First-principles data

As measured, WN (P-6m2) has a volume of 10.23 Å³/atom (diffraction). Calculations on WN (tungsten mononitride) in P63/mmc, No. 194 with GGA-PBEsol yield a mean atomic volume of 9.9 Å^3/atom.